Calculated properties

[DFT (LDA)] orthorhombic barium trisulfide [Aea2], ε_[010] = -2.4%, uniaxial: volume = 25.9 Å³/atom [experiment: unstrained BaS3 (P21212): volume 24.16 Å³/atom (diffraction)]
[DFT-HSE06] cubic InTaF6 [Fm-3m]: volume = 26.7 Å³/atom
[DFT-HSE06] cubic Ga3HfCo4 [Im-3m] (remark: doubtful): volume = 13.9 Å³/atom
[DFT-r2SCAN] cubic MgBa2SeO6 [Fm-3m]: volume = 12.6 Å³/atom
[rVV10] AuSCl [P-1]: volume = 24.4 Å³/atom
[r2SCAN+D3(BJ)] Au2Ga2Te3Se [C2], -1.2% biaxial strain in the (001) plane: volume = 27.9 Å³/atom
[HISS] hexagonal MoHfSi [P-62m]: volume = 16.3 Å³/atom
[r2SCAN+SOC] orthorhombic MoHfB2 [Amm2]: volume = 11.4 Å³/atom